Calculated properties

DFT (r2SCAN) predicts that the cesium lithium magnesium hydride CsLiMgH4 (space group R3m) has an E_form of -0.3 eV/atom. r2SCAN+rVV10 predicts that yttrium phosphide (space group F-43m) has an E_form of -1.3 eV/atom. In the lab, YP (NaCl type, Fm-3m) shows a formation enthalpy of -73.7 kcal/mol. DFT (r2SCAN) gives the strontium yttrium tin nitride Sr2YSnN3 (space group P2_1/m) an E_form of -1.0 eV/atom. DFT (r2SCAN) predicts that Zr2GeO2 (space group P-1) has an E_form of -2.5 eV/atom. DFT (r2SCAN) predicts that the barium aluminum germanide BaAl2Ge (space group Amm2) has an E_form of -0.4 eV/atom. DFT (r2SCAN) gives NbOF (space group P4/mmm) an E_form of -2.8 eV/atom. DFT (r2SCAN) gives the lanthanum iron silicide LaFe4Si2 (space group I4/mmm) an E_form of -0.2 eV/atom. DFT (r2SCAN) gives the manganese gallium silicide Mn2GaSi (space group Cmcm) an E_form of -0.2 eV/atom. r2SCAN+rVV10 predicts that Rh2S3 (space group R-3c) has an E_form of -0.6 eV/atom. When Rh2S3 (Pbcn) is measured, the formation enthalpy is -260 kJ/mol (298 K, thermochemical tables). r2SCAN+rVV10 gives Cu3In3Ga2P2S6 (space group Cm) an E_form of -0.6 eV/atom. DFT (r2SCAN) gives CuGaAlPN4 (space group I-4) an E_form of -0.7 eV/atom. hybrid DFT (HSE06) gives monoclinic tungsten dioxide (space group P2_1/c) an E_form of -1.9 eV/atom. In the lab, it shows a formation enthalpy of -137 kcal/mol. DFT (r2SCAN) gives intermetallic ScCo2Sn (space group I4/mmm) an E_form of -0.3 eV/atom. DFT (r2SCAN) predicts that CdBeO2 (space group P4/nmm) has an E_form of -1.8 eV/atom. DFT (r2SCAN) predicts that the tantalum carbide Ta3C (space group C2/m) (no spin) has an E_form of -0.5 eV/atom. DFT (r2SCAN) predicts that the iron cobalt silicide Fe3Co2Si2 (space group P-4m2) has an E_form of -0.2 eV/atom. DFT (r2SCAN) gives Cd4P2I3 (space group Pa-3) an E_form of -0.5 eV/atom. DFT (r2SCAN) gives Fe2PdSb6 (space group P21/c) an E_form of -0.1 eV/atom. DFT (r2SCAN) gives CsK2LiGe2Si2 (space group Pnma) an E_form of -0.3 eV/atom. DFT (r2SCAN) gives Ca2B6O11 (space group P4bm) an E_form of -2.7 eV/atom. When Ca2B6O11 (phase not stated) is measured, the formation enthalpy is -1290 kcal/mol (single crystal, 298 K). r2SCAN+rVV10 gives GeSb2Se7 (space group P-1) an E_form of -0.2 eV/atom. r2SCAN+rVV10 gives the copper tin telluride Cu4SnTe4 (space group P-4) an E_form of -0.1 eV/atom. r2SCAN+rVV10 predicts that Hf2SnO5 (space group P-1) has an E_form of -3.1 eV/atom. r2SCAN+rVV10 predicts that the zinc cobalt telluride Zn3CoTe5 (space group Pmn2_1) has an E_form of -0.4 eV/atom. r2SCAN+rVV10 predicts that the calcium platinum telluride CaPtTe (space group F-43m) has an E_form of -1.1 eV/atom. DFT (r2SCAN) gives intermetallic LaTi4Pd2 (space group P4/nmm) an E_form of -0.4 eV/atom. DFT (r2SCAN) gives CaSc2Ni (space group P4/nmm) an E_form of -0.2 eV/atom. r2SCAN+U+rVV10 gives copper metasilicate (space group Amm2) an E_form of -2.1 eV/atom. DFT (r2SCAN) predicts that Cs3Na2Tl4Sn2 (space group Immm) has an E_form of -0.3 eV/atom. DFT (r2SCAN) predicts that the copper silicide Cu5Si3 (space group Cmcm) has an E_form of 0.1 eV/atom. r2SCAN+rVV10 predicts that Au2ZrOSe4 (space group P1) has an E_form of -1.0 eV/atom. r2SCAN+rVV10 predicts that MgZrAs2Se6 (space group Pm) has an E_form of -0.8 eV/atom.